Calculated properties

CdPbSTe (space group #160)
functional: PET-OMAD-S (machine-learned potential)
bulk modulus: 20 GPa

BeHgMg2Se4 (space group R3m)
functional: HSE06 hybrid DFT
calculated band gap: 1.68 eV

ZrAuIn (space group F-43m)
functional: DFT (PBEsol)
calculated band gap: 0.45 eV

V2TaC2 (space group #166)
functional: r2SCAN meta-GGA
remark: without LO-TO splitting
top optical phonon: 638 cm⁻¹

Al2NiS4 (space group #12), lattice parameters set to NiGa2S4 values
functional: DFT-LDA
net moment: 0.00 μB per atom

ZnPd2Hf3 (space group #99)
functional: r2SCAN meta-GGA
density of states within about 0.2 eV of the Fermi level: 0.764 states/eV per atom
Drude plasma energy (mean over directions): 3.177 eV
Drude plasma energy (in the basal plane): 3.568 eV
Drude plasma energy (along c): 2.195 eV
resistivity times mean free path, ρλ (mean over directions): 15.89 10⁻¹⁶ Ω m²
resistivity times mean free path, ρλ (in the basal plane): 13.30 10⁻¹⁶ Ω m²

ordered InSe0.75S0.25 (space group #160), under 2 GPa pressure
functional: r2SCAN+D4
calculated smallest direct gap: 0.933 eV

zinc monosulfide (space group #186), +2% (0001) biaxial strain
functional: r2SCAN+D3(BJ)
volume: 19.8 Å³ per atom
measured: unstrained ZnS (16-layer polytype, P63mc): volume 19.78 Å³/atom (diffraction)

HZnOF (space group #62), +4.5% [100]/[010] shear strain
functional: PET-OMat-S (machine-learned potential)
energy relative to the unstrained cell: 1.671 meV/atom
shear stress: 1.146 GPa

NbTaAsP (space group #25), -3% biaxial strain in (001), no Poisson relaxation
functional: DFT (PBEsol)
remark: without LO-TO splitting
top optical phonon: 416 cm⁻¹

LaCuGa (space group Imm2), on the lattice of LaPdGa
functional: DFT (PBEsol)
electron-phonon coupling constant λ: 0.389
electrons' mean free path at 300 K: 4.247 nm

AlHfTaO6 (space group P42nm)
functional: r2SCAN meta-GGA
volume: 11.0 Å³ per atom

AlGa4N4As (space group #44)
functional: DFT (PBEsol)
energy of formation: -0.54 eV per atom

TiMoGe2Si2 (space group C2)
functional: HSEsol
density of states within about 0.2 eV of the Fermi level: 0.234 states/eV per atom

CuInAu2Sn2 (space group R3m), on the lattice of AgInAu2Sn2
functional: HSE06 hybrid DFT
calculated band gap: 0.00 eV

VNb3Ta2AsP5 (space group #8)
functional: AM05
remark: doubtful: it includes the strain energy of another functional's geometry
energy of formation: -0.95 eV per atom

Ni3Nb (space group #59), +1.6% (010) biaxial strain
functional: HSE06 hybrid DFT
calculated band gap: 0.00 eV

Zr2CN (space group #58)
functional: DFT (PBEsol)
volume: 12.3 Å³ per atom

BAlNP (space group #26)
functional: PET-OMAD-S (machine-learned potential)
volume: 10.9 Å³ per atom

AlTaNb (space group #74)
functional: r2SCAN meta-GGA
remark: without LO-TO splitting
top optical phonon: 504 cm⁻¹

Nb3Co4Zn (space group R-3m)
functional: DFT (PBEsol)
net moment: 0.22 μB per atom

BiAg2Cs (space group #59)
functional: HSE06 hybrid DFT
volume: 35.3 Å³ per atom

ZrHf2S4Se2 (space group #156)
functional: HSE06+D3(BJ)
energy of formation: -1.76 eV per atom

BaCaC4N4S4 (space group C2)
functional: vdW-DF-cx
remark: doubtful: it includes the strain energy of another functional's geometry
energy of formation: -0.52 eV per atom